{"compound": "intermetallic Au2Al", "space_group": "Cmmm, No. 65", "method": "PET-MAD-S 1.6 (machine-learned potential)", "remark": "without LO-TO splitting", "highest-frequency Γ mode without LO–TO splitting [cm-1]": 254}
{"compound": "B7NP6", "space_group": "I-4m2, No. 119", "system": "-2.4% [001] uniaxial strain", "method": "DFT (PBEsol)", "remark": "without LO-TO splitting", "highest-frequency Γ mode without LO–TO splitting [cm-1]": 870}
{"compound": "inverse Heusler Ti2CoAl", "method": "r2SCAN meta-GGA", "remark": "doubtful; without LO-TO splitting", "highest-frequency Γ mode without LO–TO splitting [cm-1]": 343}
{"compound": "fergusonite LaNbO4", "space_group": "C2/c", "experiment": "highest zone-centre phonon 803.4 cm⁻¹ (monoclinic fergusonite, powder, 300 K, Raman spectroscopy)", "method": "DFT (PBEsol)", "remark": "without LO-TO splitting", "highest-frequency Γ mode without LO–TO splitting [cm-1]": 784}
{"compound": "wolframite-type nickel molybdate", "space_group": "P2/c, No. 13", "experiment": "highest zone-centre phonon 852 cm⁻¹ (polycrystal, 295 K, Raman spectroscopy)", "method": "DFT (PBEsol)", "remark": "not the ground state; without LO-TO splitting", "highest-frequency Γ mode without LO–TO splitting [cm-1]": 786}
{"compound": "hafnon (hafnium orthosilicate)", "system": "(001) biaxial strain, ε = -1.5%", "experiment": "unstrained HfSiO4 (I41/amd): highest zone-centre phonon 1018 cm⁻¹ (Raman spectroscopy)", "method": "DFT (PBEsol)", "remark": "without LO-TO splitting", "highest-frequency Γ mode without LO–TO splitting [cm-1]": 1029}
{"compound": "PbWF6", "space_group": "R-3", "method": "DFT (PBEsol)", "remark": "without LO-TO splitting", "highest-frequency Γ mode without LO–TO splitting [cm-1]": 554}
{"compound": "Cd4MnSe2Te3", "space_group": "Imm2", "method": "DFT (PBEsol)", "remark": "not the ground state; without LO-TO splitting", "highest-frequency Γ mode without LO–TO splitting [cm-1]": 196}
{"compound": "Cd2GeTe4", "space_group": "I-4, No. 82", "method": "DFT (PBEsol)", "remark": "without LO-TO splitting", "highest-frequency Γ mode without LO–TO splitting [cm-1]": 230}
{"compound": "L10 titanium aluminide", "method": "PET-MAD-S 1.6 (machine-learned potential)", "remark": "without LO-TO splitting", "highest-frequency Γ mode without LO–TO splitting [cm-1]": 334}
{"compound": "InAl3N2Sb2", "space_group": "R3m, No. 160", "method": "HSE06 hybrid DFT", "remark": "without LO-TO splitting", "highest-frequency Γ mode without LO–TO splitting [cm-1]": 720}
{"compound": "In2AlN2As", "space_group": "P3m1", "method": "DFT (PBEsol)", "remark": "without LO-TO splitting", "highest-frequency Γ mode without LO–TO splitting [cm-1]": 701}
{"compound": "Ca3Nb2O8", "space_group": "R-3m", "method": "MACE-MPA-0 (machine-learned potential)", "remark": "without LO-TO splitting", "highest-frequency Γ mode without LO–TO splitting [cm-1]": 879}
{"compound": "calcium aluminum vanadium oxide (Ca2AlVO6)", "space_group": "Fm-3m, No. 225", "method": "DFT (PBEsol)", "remark": "without LO-TO splitting", "highest-frequency Γ mode without LO–TO splitting [cm-1]": 870}
{"compound": "YFeSi", "space_group": "P4/nmm", "method": "r2SCAN meta-GGA", "remark": "without LO-TO splitting", "highest-frequency Γ mode without LO–TO splitting [cm-1]": 386}
{"compound": "intermetallic W3Mo3Pt2", "space_group": "P-4m2, No. 115", "method": "DFT (PBEsol)", "remark": "without LO-TO splitting", "highest-frequency Γ mode without LO–TO splitting [cm-1]": 228}
{"compound": "magnesium bismuth oxide (MgBi2O6)", "space_group": "P4_2/mnm, No. 136", "system": "+3% [001] uniaxial strain", "method": "PET-OMat-S+D3(BJ) (machine-learned potential)", "remark": "without LO-TO splitting", "highest-frequency Γ mode without LO–TO splitting [cm-1]": 632}
{"compound": "Nb", "space_group": "Fddd", "system": "-0.75% biaxial strain in the (010) plane", "method": "r2SCAN meta-GGA", "remark": "without LO-TO splitting", "highest-frequency Γ mode without LO–TO splitting [cm-1]": 229}
{"compound": "disilver trioxide", "space_group": "Fdd2, No. 43", "system": "-1.5% [001] uniaxial strain", "method": "SevenNet-l3i5+D3(BJ) (machine-learned potential)", "remark": "without LO-TO splitting", "highest-frequency Γ mode without LO–TO splitting [cm-1]": 524}
{"compound": "calcium iridium cadmium carbide (Ca2IrCdC)", "space_group": "P4/mmm, No. 123", "method": "HSEsol", "remark": "without LO-TO splitting", "highest-frequency Γ mode without LO–TO splitting [cm-1]": 755}
{"compound": "Y2Ir2Zn", "space_group": "Immm", "method": "PET-MAD-S 1.6 (machine-learned potential)", "remark": "without LO-TO splitting", "highest-frequency Γ mode without LO–TO splitting [cm-1]": 208}
{"compound": "cubic antiperovskite Ca3GeO", "space_group": "Pm-3m", "system": "at 8 GPa", "method": "MACE-MPA-0 (machine-learned potential)", "remark": "without LO-TO splitting", "highest-frequency Γ mode without LO–TO splitting [cm-1]": 406}
{"compound": "Sr2MgB2O6", "space_group": "C2/m, No. 12", "method": "DFT (PBEsol)", "remark": "without LO-TO splitting", "highest-frequency Γ mode without LO–TO splitting [cm-1]": 1261}
{"compound": "strontium zinc fluoride (SrZn2F6)", "space_group": "C2/m, No. 12", "system": "(001) biaxial strain, ε = +1.2%", "method": "r2SCAN meta-GGA", "remark": "without LO-TO splitting", "highest-frequency Γ mode without LO–TO splitting [cm-1]": 468}
{"compound": "Tl2Ga2S3Te", "space_group": "P3m1, No. 156", "system": "0.5 GPa", "method": "r2SCAN+D3(BJ)", "remark": "without LO-TO splitting", "highest-frequency Γ mode without LO–TO splitting [cm-1]": 280}
{"compound": "intermetallic LiTaRuSn", "space_group": "F-43m, No. 216", "method": "DFT (PBEsol)", "remark": "without LO-TO splitting", "highest-frequency Γ mode without LO–TO splitting [cm-1]": 424}
{"compound": "lead metatantalate", "space_group": "P4/mmm, No. 123", "system": "ε = +2.25% along [001], all other strain components zero", "method": "r2SCAN meta-GGA", "remark": "without LO-TO splitting", "highest-frequency Γ mode without LO–TO splitting [cm-1]": 822}
{"compound": "V4GaC2P", "space_group": "P-6m2, No. 187", "method": "DFT (PBEsol)", "remark": "without LO-TO splitting", "highest-frequency Γ mode without LO–TO splitting [cm-1]": 689}
{"compound": "Sr2OsRuFe2Si4", "space_group": "C222, No. 21", "method": "r2SCAN meta-GGA", "remark": "not the ground state; without LO-TO splitting", "highest-frequency Γ mode without LO–TO splitting [cm-1]": 398}
{"compound": "Ba4As2HBr", "space_group": "R-3m, No. 166", "system": "(0001) biaxial strain, ε = +1.5%", "method": "DFT (PBEsol)", "remark": "without LO-TO splitting", "highest-frequency Γ mode without LO–TO splitting [cm-1]": 560}
{"compound": "CsSnFBr2", "space_group": "P2_1/m, No. 11", "system": "6 GPa", "method": "HSE06 hybrid DFT", "remark": "without LO-TO splitting", "highest-frequency Γ mode without LO–TO splitting [cm-1]": 455}
{"compound": "calcium titanium platinum germanide (CaTiPt2Ge)", "space_group": "I-4m2, No. 119", "method": "PET-OMat-S (machine-learned potential)", "remark": "without LO-TO splitting", "highest-frequency Γ mode without LO–TO splitting [cm-1]": 252}